With DFT-r2SCAN, we obtain for PdPt3Ge2Si2 (Pm, #6) (at 8 GPa) a volume of 15 Å³ per atom. With DFT-PBE, we obtain for perovskite barium tin oxide a volume of 15 Å³ per atom. In the lab, it shows a volume of 13.87 Å³/atom (diffraction).